Computed values

Measurements on BaS3 (P-421m) find a band gap of 2.51 eV (nanostructure, diffuse reflectance). M06-2X predicts that BaS3 [Cmcm] has a theoretical band gap of 3.94 eV.
DFT (r2SCAN) gives Ta2TiVN4 [P4mm] a density of 10.75 g/cm³, a mean distance to the nearest neighbour of 2.105 Å, a lattice constant a of 3.008 Å, a lattice constant c of 8.825 Å and a mean distance from the Ti site to its 6 nearest neighbours of 2.151 Å.
MACE-MPA-0 (machine-learned potential) gives GaCoSr [P4/nmm, no. 129] an elastic constant C44 of 17.14 GPa, a Poisson's ratio (Hill average) of 0.174, a longitudinal speed of sound in a polycrystal of 2.892 km/s, a transverse speed of sound in a polycrystal of 1.816 km/s and an elastic Debye temperature of 206.8 K.
LDA (VWN) predicts that HfTiSe2Te2 [P2/m] has a theoretical band gap of 0.00 eV.